First-principles data

When TaNbO5 in Pmn21 is calculated with HSE06@PBE, the calculated energy band gap is 3.93 eV.
When SnNaP in P6_3mc is calculated with r²SCAN, the lattice constant a is 3.900 Å and the c is 11.62 Å. Measurements on it find a = 3.882, c = 11.68 Å (298 K, powder XRD).
We ran PBEsol on a sheet of ordered WTe0.75S1.25 (remark: doubtful) and found that its vacuum work function is 5.10 eV.
We ran r2SCAN+D3(BJ) on a neutral O self-interstitial in Nb2PdO3S3 in Cm (27-atom supercell) and found that its largest displacement of a host atom is 0.560 Å.
We ran MACE-MPA-0 (machine-learned potential) on Li2AgCu2Cl5 in C2/m and found that its average volume per atom is 23.8 Å3/atom.
We ran HSE06@PBE on the zincblende gallium arsenide(110) surface in F-43m (film thickness 16.1 Å) and found that its calculated min. direct gap is 1.507 eV. Experiment gives bulk GaAs (sphalerite, F-43m) a band gap of 1.43 eV (at Γ).
We ran MACE-MPA-0+D3(BJ) (machine-learned potential) on the orthorhombic distrontium germanide(110) surface (film thickness 8.8 Å) and found that its γ_surf is 0.70 J m⁻².
When a neutral Zn-on-Se antisite defect in ZnN2H4Se in P2_1 (32-atom cell, chemical potentials of the pure elements) is calculated with optB88-vdW (remark: doubtful: it includes the strain energy of another functional's geometry), the energy of formation is 4.46 eV.
When the In3P2As(100) surface in Imm2 (film thickness 8.4 Å) is calculated with r²SCAN, the average nearest-neighbor distance ⟨dNN⟩ is 2.547 Å, the film thickness measured between the outermost atomic centers is 7.005 Å and the closest atom–atom distance is 2.521 Å.
When SiCO4 in C222_1 is calculated with r²SCAN, the calculated maximum bandgap in the neighbourhood of the Fermi energy is 6.936 eV and the calculated energy gap between occupied and unoccupied states is 6.936 eV.
When a sheet of BN (boron nitride) in P-6m2 (2-layer stack) is calculated with AM05 (remark: doubtful), the E_vac − E_VBM is 5.95 eV.
We ran PBEsol+D3 on rocksalt barium sulfide in Fm-3m and found that its average volume per atom is 31.4 Å3/atom. In the lab, it shows a volume of 32.58 Å³/atom (diffraction).
When ordered Si0.5Ge0.375Sn0.125 in P3m1 is calculated with GFN1-xTB (tight binding), the near-Fermi-level density of states (DOS, window half-width ≈ 0.4 eV) is 0.145 states/eV per atom.
When a neutral W-on-Si antisite (3-fold site) in WRuSi in P31m (27-atom cell) is calculated with r²SCAN, the avg. 1NN radial relaxation around the defect (+ outward, − inward) is 0.058 Å and the largest displacement of a host atom is 0.093 Å.
We ran PBEsol on Rb2SnBr3Cl3 in Fmm2 (remark: doubtful) and found that its mh* (harmonic average over directions) is 1.224 m₀.
We ran PBE on α-KH2N and found that its static dielectric constant κ is 13.8.
We ran PBE on BaLi4Se2I2 in P4/mmm and found that its elastic constant C13 is 11.48 GPa, its elastic constant C33 is 29.71 GPa and its elastic constant C44 is 5.34 GPa.
We ran PBE on the anti-rutile dititanium nitride(100) surface (film thickness 9.9 Å) and found that its γ_surf is 2.78 J m⁻².
When a neutral P monovacancy in In2PN in P-4m2 (32-atom supercell) is calculated with r²SCAN, the maximum local spin moment is 0.056 Bohr magnetons.
When the ordered Cs0.5K0.5Br(11-20) surface in R-3m (film thickness 5.0 Å) is calculated with PET-MAD-S 1.6+D3(BJ) (machine-learned potential), the γ_surf is 0.25 J m⁻².
When Ir incorporated on the Al sublattice in CuAl in R-3m (1 out of 16) is calculated with PBE, the energy of substitution is -1.05 eV.
We ran Stillinger-Weber (force field) on HgTe in F-43m and found that its average volume per atom is 33.7 Å3/atom. In experiments on it, the volume is 33.70 Å³/atom (diffraction).
We ran r²SCAN on a neutral N monovacancy (site 4 of 7) in MoW6N7 in Cm (42-atom supercell) and found that its near-Fermi-level density of states (DOS, window half-width ≈ 0.4 eV) is 0.449 states/eV per atom.
We ran PBE on a neutral W monovacancy (site 2 of 3) in W3NbS4Se4 in P3m1 (36-atom cell, chemical potentials of the pure elements) (remark: doubtful: it includes the strain energy of another functional's geometry) and found that its energy of formation is 5.07 eV.